DFT results

Within hybrid DFT (HSE06), the (11-20) NaBiSeTe surface (space group R3m) (4.4 Å film) is found to have a valence band maximum below the vacuum level of 5.4 eV.

Within DFT (LDA), a two-dimensional crystal of HfPtSSe3 (space group Pm) (2 layers) (remark: doubtful) is found to have a valence band maximum below the vacuum level of 5.4 eV.

Within hybrid DFT (HSE06), the (100) In2Al3P5 surface (space group Imm2) (6.0 Å film) is found to have a valence band maximum below the vacuum level of 6.0 eV.

the (110) monoclinic Ga2O3 surface (9.0 Å film) was studied in PBE0@PBE (remark: doubtful: the cells may differ in a second way, such as a distortion that only some of them made, so their differences needn't come from the stated change), where its valence band maximum below the vacuum level equals 8.6 eV.

Within DFT (LDA), the (100) surface of SiC (space group C2/m) (19.9 Å film) is found to have a valence band maximum below the vacuum level of 4.3 eV. Experiment gives SiC (cubic, F-43m) an ionisation energy of 7 eV (photoemission threshold).

Within HSE06@PBE, the (110) zircon-type HfSiO4 surface (11.7 Å film) is found to have a valence band maximum below the vacuum level of 9.2 eV.

the (100) Si2CGe surface (space group Pmn21) (6.7 Å film) was studied in DFT (PBEsol), where its valence band maximum below the vacuum level equals 5.0 eV.

the (001) rock-salt ZnO surface (space group Fm-3m) (10.8 Å film) was studied in HSE06@PBE, where its valence band maximum below the vacuum level equals 6.6 eV. In the lab, ZnO (P63mc) shows an ionisation energy of 7.4 eV.

The (100) surface of NaNO2 (space group Imm2) (8.9 Å film) was studied in hybrid DFT (HSE06), where its valence band maximum below the vacuum level equals 6.7 eV.

Within DFT (PBEsol), the (11-20) Y2ScAlN4 surface (space group R3m) (4.9 Å film) is found to have a valence band maximum below the vacuum level of 3.3 eV.

Within WC, a two-dimensional crystal of γ-GaSe (space group R3m) (4 layers) (remark: doubtful) is found to have a valence band maximum below the vacuum level of 5.1 eV. Experimentally, GaSe (P-6m2) has an ionisation energy of 5.4 eV (ultraviolet photoemission in ultrahigh vacuum).

Within RPBE+D3, a two-dimensional crystal of BiSbTe3 (space group P21/m) (1 layer) is found to have a valence band maximum below the vacuum level of 5.1 eV.